ScGaAl2O6 (R3) was studied in HSEsol, where its calculated direct gap Eg,dir equals 5.886 eV.
Within GGA-PBEsol, CuTi (Cmcm) (on the lattice of CuZr) (remark: doubtful) is found to have a mean magnitude of the group velocity on the Fermi surface of 1.645 10⁵ m/s.
Within PET-OMAD-S (machine-learned potential), In6P3As2Sb (P-4m2) is found to have a C44 of 33.88 GPa, a Poisson's ratio (Hill) of 0.301, an estimated Vickers hardness (empirical correlation) of 3.823 GPa, a polycrystalline P-wave velocity of 4.110 km/s, a transverse sound velocity vt of the polycrystalline aggregate of 2.195 km/s and a Debye temperature from elastic constants of 241.1 K.
Within GGA-PBEsol, AuSn2 (I4/mmm) is found to have an average DOS within approximately ±0.2 eV of the Fermi level of 0.344 states/eV per atom and a mean magnitude of the group velocity on the Fermi surface of 9.766 10⁵ m/s.
Within DFT-LDA, InAlNSb (R3m) (at 4 GPa) (remark: doubtful) is found to have a mean magnitude of the group velocity on the Fermi surface of 5.251 10⁵ m/s.
TiPt3Si4 (Pm) (+3% biaxial strain in the (001) plane, other dimensions held) was studied in GGA-PBE, where its average DOS within approximately ±0.2 eV of the Fermi level equals 0.579 states/eV per atom, its energy relative to the unstrained structure equals 27.61 meV/atom and its average in-plane stress (σxx + σyy)/2 (tensile > 0) equals 8.756 GPa.
ScCu2InO4 (C2/m) (-0.75% biaxial strain in the (001) plane) was studied in GGA-PBEsol, where its energy relative to the unstrained structure equals 1.076 meV/atom and its average in-plane stress (σxx + σyy)/2 (tensile > 0) equals -1.747 GPa.
Within GGA-PBEsol, Si6C (R3m) (-1.5% uniaxial strain along [11-20]) is found to have an a-axis length of 3.622 Å, a lattice constant c of 63.52 Å, a calculated density of 2.518 g/cm3, a mean NN distance of 2.149 Å, a min. Si–1NN distance of 1.910 Å and a first-shell Si bond distance (max.) of 2.341 Å.
PtNi3Ge4 (Pm) was studied in GGA-PBEsol, where its a-axis length equals 5.394 Å, its b-axis lattice constant equals 3.509 Å, its lattice constant c equals 5.867 Å, its calculated density equals 9.894 g/cm3, its mean NN distance equals 2.363 Å and its lattice angle β of the conventional cell equals 90.16 degrees.
Within SevenNet-0 (machine-learned potential), rutile TaO2 (P42/mnm) is found to have a cell volume per atom of 12.0 Å³/atom. In experiments on TaO2 (I41/a), the volume is 11.31 Å³/atom (diffraction).
Cu2NiSnS4 (I-4) (-2.25% biaxial strain in the (001) plane) was studied in SevenNet-l3i5 (machine-learned potential), where its cell volume per atom equals 19.2 Å³/atom.
Within PBE+U, Tl2Ti3VO9 (C2/m) is found to have a largest on-site spin moment of 1.030 μ_B.
Within PET-OMat-S (machine-learned potential), Sb4S3Te3 (Immm) (at 4 GPa) is found to have a cell volume per atom of 25.7 Å³/atom.
Within GGA-PBE, a 2D sheet of TiSeTe (-1% uniaxial strain along a shortest lattice vector) is found to have an average DOS within approximately ±0.2 eV of the Fermi level of 0.431 states/eV per atom, an energy relative to the unstrained structure of 0.847 meV/atom and an in-plane uniaxial stress (+ tensile, − compressive) of -0.518 N/m.
Within DFT-LDA, CoNi (Imma) (remark: doubtful: it includes the strain energy of another functional's geometry) is found to have an energy relative to the R-3m ordering of 0.180 meV/atom.
Ta3NbV2N6 (P321) (+1.6% biaxial strain in the (0001) plane) was studied in r²SCAN, where its average DOS within approximately ±0.4 eV of the Fermi level equals 0.199 states/eV per atom.
Within HSE06@PBE, MgZnO2 (P3m1) (+1% biaxial strain in the (11-20) plane) is found to have a calculated direct gap Eg,dir of 3.504 eV. As measured, MgZnO2 (alloy, P63mc) has a band gap of 4.5 eV (film).
Zn5SSe2Te2 (R3m) (+1.2% uniaxial strain along [11-20]) was studied in PBE+D3(BJ), where its mh* (harmonic average over directions) equals 0.181 mₑ.
Within MS2, wurtzite GaP (P63mc) (+1% uniaxial strain along [11-20]) is found to have a calculated direct gap Eg,dir of 1.670 eV. Experimentally, GaP (P63mc) has a band gap of 2.19 eV (nanostructure, film, 10 K, photoluminescence excitation).
AlBAs2 (P-3m1) was studied in PBE+D4, where its cell volume per atom equals 17.4 Å³/atom.
rock-salt ZrN (Fm-3m) was studied in r²SCAN+SOC, where its cell volume per atom equals 12.1 Å³/atom. Experimentally, it has a volume of 11.99 Å³/atom (diffraction).
Within DFT-LDA, ZnHgSe2 (P-4m2) is found to have a bulk modulus B0 of 64 GPa.
Within GGA-PBE, Ba2PbHf3O9 (P4/mmm) (+0.75% biaxial strain in the (110) plane) is found to have a strain component in the direction normal to (110) of -0.509 %.
Within GGA-PBEsol, SrBaRu2O6 (Fm-3m) (-4.5% biaxial strain in the (001) plane) is found to have an average DOS within approximately ±0.2 eV of the Fermi level of 0.715 states/eV per atom and a largest on-site spin moment of 0.000 μ_B.
Ge3Sn (P-6m2) was studied in DFT-LDA, where its average DOS within approximately ±0.2 eV of the Fermi level equals 0.458 states/eV per atom.
Ti2NF2Cl (Pmmm) (-2% uniaxial strain along [010]) was studied in GGA-PBEsol, where its a-axis length equals 3.035 Å, its b-axis lattice constant equals 3.817 Å, its lattice constant c equals 6.728 Å, its calculated density equals 3.903 g/cm3, its mean NN distance equals 2.046 Å and its min. F–1NN distance equals 1.928 Å.
HgMg2S3 (P63mc) was studied in GGA-PBE, where its average electron effective mass equals 0.17 mₑ.
Within rev-vdW-DF2, Hf2Si3C3Sn2 (R3m) is found to have a calculated VBM–CBM gap of 0.00 eV.
Within HSE06@PBE, In2PAs (Fdd2) is found to have a calculated VBM–CBM gap of 0.79 eV.
Within PET-OMAD-S (machine-learned potential), Li3AsTe4 (I-42m) is found to have an enthalpy of formation of -0.42 eV atom⁻¹.
Within SevenNet-0+D3(BJ) (machine-learned potential), K2PdF6 (Fm-3m) (remark: without LO-TO splitting) is found to have a top zone-centre optical mode of 600 cm^-1.
Within GGA-PBE, SiGe7 (P-43m) is found to have a lowest zone-center optical phonon frequency (negative if imaginary) of 75.07 cm^-1.